BiMg₂InO₆ (space group R3) by r2SCAN => bulk elastic modulus 147 GPa
DyPdSb (space group P6₃mc) by r2SCAN => volume per atom 22.4 Å³ per atom
Y₂NiGe (space group P2₁/m) by r2SCAN => ΔEf -0.72 eV/atom
As₄S₄ (space group C2/c) by r²SCAN+D4 => bulk elastic modulus 12 GPa [expt.: bulk modulus = 10.9 GPa (single crystal, high-pressure single-crystal X-ray diffraction)]
delafossite AgAlO2 (space group R-3m) by r2SCAN => total magnetic moment per atom 0.00 μB/atom
alpha-cristobalite SiO₂ (space group P4₁2₁2) by r2SCAN => ΔEf -3.02 eV/atom [expt.: formation enthalpy = -909.5 kJ/mol (α-cristobalite, 298 K)]
NaBaAlH₆ (space group Pnma) by r2SCAN => ΔEf -0.41 eV/atom
Cs2V3O8 (space group P4bm) by r²SCAN+DMFT at 600 K, paramagnetic => maximum DMFT instantaneous local moment √⟨m_z²⟩ 1.60 μ_B, DMFT long-time local moment along one axis in the paramagnetic state, maximum over sites 0.95 μ_B, paramagnetic DFT+DMFT gap 1.25 eV
AuCl (space group I4₁/amd), (001)-oriented surface by r²SCAN+rVV10 => surface energy σ 0.24 J m-2
GdFeO₃ (space group Pnma) by r2SCAN => crystal density 7.56 g/cm^3, energy relative to the most stable decomposition products -4 meV per atom, E_coh per atom 6.20 eV/atom [expt.: density = 7.531 g/cm³ (perovskite, from unit-cell volume)]
KNaS₂O₇ (space group P1̄) by r²SCAN+rVV10 => volume per atom 13.4 Å³ per atom [expt.: volume = 14.00 Å³/atom (diffraction)]
Na2Mn2S3 (space group C2/c), transition: Néel by r²SCAN fit to orders => Weiss constant from a fit to ordered spin states -1220 K